Q: What does B1WC give for ordered Ga0.5Al0.5Sb (Pmm2)?
A: The theoretical band gap E_g is 1.26 eV.

Task: estimate the HSE result for Cu3Te6BrCl2 (P1) (on the lattice of Au3Te6BrCl2).
Answer: theoretical band gap E_g 0.00 eV

Q: What does SOGGA give for Zr3Bi2Sb (Cmcm) (-4.5% uniaxial strain along [010], other dimensions held)?
A: The theoretical band gap E_g is 0.00 eV.

Task: estimate the r²SCAN result for chalcopyrite CdGeP2 (I-42d).
Answer: theoretical band gap E_g 1.24 eV
In the lab, it shows a band gap of 1.8 eV.

Task: estimate the optB88-vdW result for AgAl2S4 (P-42m) (+1% biaxial strain in the (001) plane).
Answer: theoretical band gap E_g 0.00 eV

Task: estimate the r²SCAN result for NbVRu4Zn2 (P4/mmm) (+0.5% uniaxial strain along [110]).
Answer: theoretical band gap E_g 0.00 eV

Q: What does HSE give for LuSiO (R-3m)?
A: The theoretical band gap E_g is 1.29 eV.

Task: estimate the r²SCAN-L result for Sr3In3Ge2TaO14 (P321).
Answer: theoretical band gap E_g 3.08 eV